{"compound": "W4S3Se3Te2", "space_group": "P3m1, trigonal", "method": "DFT (LDA)", "theoretical minimum direct band gap [eV]": 0.851}
{"compound": "Ga4NP3", "space_group": "P-4m2, tetragonal", "system": "shear strain of +6.75% between the [100] and [001] directions", "method": "GW (G0W0 from PBE)", "theoretical minimum direct band gap [eV]": 0.853}
{"compound": "AlSb", "system": "freestanding sheet", "method": "HSE06@PBE", "theoretical minimum direct band gap [eV]": 2.283}
{"compound": "LuAlO3", "space_group": "I4/mcm, tetragonal", "method": "HSE06@PBE", "theoretical minimum direct band gap [eV]": 5.888}
{"compound": "TiO2", "space_group": "Fd-3m, cubic", "system": "uniaxial [001] strain of -0.8%", "method": "GFN1-xTB (tight binding)", "theoretical minimum direct band gap [eV]": 3.163, "experiment": "unstrained TiO2 (anatase, I41/amd): smallest direct gap 3.98 eV (experiment quoted from earlier work)"}
{"compound": "rutile SnO2", "method": "GLLB-SC", "theoretical minimum direct band gap [eV]": 2.594, "experiment": "band gap 3.6 eV (n-type)"}
{"compound": "K2CuBiBr6", "space_group": "Fm-3m, cubic", "method": "DFT-HSE06", "theoretical minimum direct band gap [eV]": 2.731}
{"compound": "Ba2ZrSnO6", "space_group": "Fm-3m, cubic", "method": "LDA (VWN)", "theoretical minimum direct band gap [eV]": 4.040, "experiment": "BaZr0.5Sn0.5O3 (alloy, Pm-3m): band gap 4.2 eV (UV-vis diffuse reflectance at room temperature)"}
{"compound": "SiO2", "space_group": "Cc, monoclinic", "method": "LAK", "theoretical minimum direct band gap [eV]": 5.814, "experiment": "SiO2 (P42/mnm): optical gap 8.75 eV (single crystal, 290 K, optical absorption threshold)"}
{"compound": "AlBN2", "space_group": "Amm2, orthorhombic", "method": "r2SCAN+rVV10", "theoretical minimum direct band gap [eV]": 3.629}
{"compound": "rutile HfO2", "space_group": "P4_2/mnm, tetragonal", "method": "DFT-PBE", "theoretical minimum direct band gap [eV]": 4.060, "experiment": "HfO2 (phase not stated): smallest direct gap 5.9 eV"}
{"compound": "RbSrLaTeO6", "space_group": "F-43m, cubic", "system": "-0.8% isotropic strain within the (111) plane", "method": "HSE06@PBE", "remark": "doubtful: the cells may differ in a second way, such as a distortion that only some of them made, so their differences needn't come from the stated change", "theoretical minimum direct band gap [eV]": 4.748}
{"compound": "YSc2InN4", "space_group": "I4/mmm", "method": "DFT-PBEsol", "theoretical minimum direct band gap [eV]": 0.601}
{"compound": "MgBr2", "system": "sheet", "method": "PW91", "theoretical minimum direct band gap [eV]": 4.770}
{"compound": "zinc-blende BeSe", "space_group": "F-43m, cubic", "method": "GW (G0W0 from LDA)", "theoretical minimum direct band gap [eV]": 5.600, "experiment": "smallest direct gap 5.5 eV (zincblende, direct gap at zone centre)"}
{"compound": "h-BN", "system": "+1.5% strain along [1-100], no Poisson relaxation", "method": "PBE0", "theoretical minimum direct band gap [eV]": 5.480, "experiment": "BN (hexagonal (layered), P63/mmc): smallest direct gap 6.42 eV (film, 300 K, photocurrent excitation spectroscopy)"}
{"compound": "Si5C4Ge", "space_group": "Cm", "system": "+4.5% shear strain between [100] and [010]", "method": "GFN1-xTB (tight binding)", "remark": "doubtful: the gap is so narrow that the bands may be crossed or inverted", "theoretical minimum direct band gap [eV]": 0.067}
{"compound": "wurtzite AlP", "space_group": "P63mc", "method": "B3PW91", "theoretical minimum direct band gap [eV]": 3.739, "experiment": "AlP (zincblende, F-43m): smallest direct gap 3.63 eV (at zone centre, extrapolated to 0 K)"}
{"compound": "cubic CaTiO3", "space_group": "Pm-3m", "method": "GW (G0W0 from PBEsol)", "theoretical minimum direct band gap [eV]": 3.985, "experiment": "CaTiO3 (orthorhombic perovskite, Pnma): smallest direct gap 3.5 eV (Gamma-Gamma, approximate)"}
{"compound": "HfNF", "space_group": "F-43m, cubic", "method": "DFT-HSE06", "theoretical minimum direct band gap [eV]": 5.697}
{"compound": "RbLiO8Br2", "space_group": "R3m, rhombohedral", "method": "HSE06@PBE", "theoretical minimum direct band gap [eV]": 4.637}
{"compound": "Te2Nb2O9", "space_group": "Fdd2, orthorhombic", "method": "DFT-r2SCAN", "theoretical minimum direct band gap [eV]": 3.350}
{"compound": "MgCdSe2", "space_group": "I-42d", "method": "PBE+D3(BJ)", "theoretical minimum direct band gap [eV]": 1.610}
{"compound": "MgZnO2", "space_group": "P3m1, trigonal", "method": "PBE0@PBE", "theoretical minimum direct band gap [eV]": 4.334, "experiment": "MgZnO2 (alloy, P63mc): band gap 4.5 eV (film)"}
{"compound": "HfZrTi2S8", "space_group": "P3m1, trigonal", "system": "+4.5% biaxial strain in (0001), no Poisson relaxation", "method": "HSEsol", "theoretical minimum direct band gap [eV]": 0.890}
{"compound": "YSc2AlN4", "space_group": "I4/mmm, tetragonal", "method": "DFT-r2SCAN", "theoretical minimum direct band gap [eV]": 0.763}
{"compound": "Pb2ZrHfO6", "space_group": "P4/mmm, tetragonal", "system": "at a pressure of 9 GPa", "method": "DFT-PBE", "theoretical minimum direct band gap [eV]": 2.478}
{"compound": "GaAlN2", "space_group": "P4/mmm, tetragonal", "system": "in the unit cell of ScAlN2", "method": "DFT-PBEsol", "theoretical minimum direct band gap [eV]": 1.241}
{"compound": "beta-HgS", "method": "DFT-HSE06", "theoretical minimum direct band gap [eV]": 0.317, "experiment": "HgS (F-43m): optical gap 0.54 eV (film, absorption edge from transmission and reflection)"}
{"compound": "CdSnO2", "space_group": "Imma, orthorhombic", "method": "PBE+D3(BJ)", "theoretical minimum direct band gap [eV]": 1.031}
{"compound": "CdZn3Te4", "space_group": "Cm, monoclinic", "system": "-0.75% isotropic strain within the (001) plane", "method": "WC", "theoretical minimum direct band gap [eV]": 1.015}
{"compound": "Zn4SSe2Te", "space_group": "Amm2", "method": "HSE06@PBE", "theoretical minimum direct band gap [eV]": 1.675}